Calculated properties

Q: What does SevenNet-0 (machine-learned potential) give for NbRu2Al intermetallic (Fm-3m, No. 225) (-0.8% strain applied along the [001] axis) (remark: without LO-TO splitting)?
A: The maximum zone-center phonon frequency (no LO-TO splitting) is 264 cm^-1.

Q: What does MACE-MPA-0+D3(BJ) (machine-learned potential) give for AuAlS2 (Pccm) (remark: without LO-TO splitting)?
A: The maximum zone-center phonon frequency (no LO-TO splitting) is 484 cm^-1.

Task: estimate the MACE-MPA-0 (machine-learned potential) result for KRb3Cl4F4 (Amm2, No. 38) (+3.6% shear, axes [001] and [100]) (remark: without LO-TO splitting).
Answer: maximum zone-center phonon frequency (no LO-TO splitting) 387 cm^-1

Task: estimate the DFT (r2SCAN) result for Cs2CaCd2S4 (C2/m) (-1.2% uniaxial strain along [100]) (remark: without LO-TO splitting).
Answer: maximum zone-center phonon frequency (no LO-TO splitting) 298 cm^-1

Task: estimate the DFT (r2SCAN) result for ZrNb2W3 intermetallic (P4/mmm, No. 123) (remark: without LO-TO splitting).
Answer: maximum zone-center phonon frequency (no LO-TO splitting) 241 cm^-1

Task: estimate the DFT (r2SCAN) result for ScAgAu intermetallic (I4mm, No. 107) (remark: without LO-TO splitting).
Answer: maximum zone-center phonon frequency (no LO-TO splitting) 218 cm^-1

Q: What does DFT-PBEsol give for In4N2PAs (Pmm2) (remark: without LO-TO splitting)?
A: The maximum zone-center phonon frequency (no LO-TO splitting) is 471 cm^-1.

Q: What does DFT-PBEsol give for Hg2SeTe (R3m, No. 160) (same cell size and shape as Cd2SeTe) (remark: without LO-TO splitting)?
A: The maximum zone-center phonon frequency (no LO-TO splitting) is 171 cm^-1.

Q: What does DFT-PBEsol give for cesium strontium cadmium chloride (Cs2SrCdCl6) (Fm-3m, No. 225) (biaxial ε_∥ = -1.6%, (110) plane) (remark: without LO-TO splitting)?
A: The maximum zone-center phonon frequency (no LO-TO splitting) is 291 cm^-1.

Q: What does DFT-PBEsol give for BeCu2SiTe4 (I-42m, No. 121) (remark: without LO-TO splitting)?
A: The maximum zone-center phonon frequency (no LO-TO splitting) is 470 cm^-1.

Q: What does DFT (r2SCAN) give for Au2CuZn intermetallic (P4/mmm, No. 123) (remark: without LO-TO splitting)?
A: The maximum zone-center phonon frequency (no LO-TO splitting) is 166 cm^-1.

Q: What does DFT (r2SCAN) give for V3Mn intermetallic (Cmmm, No. 65) (remark: without LO-TO splitting)?
A: The maximum zone-center phonon frequency (no LO-TO splitting) is 279 cm^-1.

Q: What does DFT-PBEsol give for Sr2ZnO2Cl2 (C2/m, No. 12) (remark: without LO-TO splitting)?
A: The maximum zone-center phonon frequency (no LO-TO splitting) is 711 cm^-1.

Task: estimate the DFT (r2SCAN) result for barium titanium tantalum oxide (Ba2TiTaO6) (Fm-3m, No. 225) (remark: without LO-TO splitting).
Answer: maximum zone-center phonon frequency (no LO-TO splitting) 736 cm^-1

Q: What does DFT-PBEsol give for defect chalcopyrite CdAl2S4 (I-4, No. 82) (remark: without LO-TO splitting)?
A: The maximum zone-center phonon frequency (no LO-TO splitting) is 446 cm^-1.
Experimentally, CdAl2S4 (I-4) has a highest zone-centre phonon of 449 cm⁻¹ (single crystal, Raman scattering).

Q: What does DFT (r2SCAN) give for In2Al2As3Bi (Amm2, No. 38) (remark: without LO-TO splitting)?
A: The maximum zone-center phonon frequency (no LO-TO splitting) is 339 cm^-1.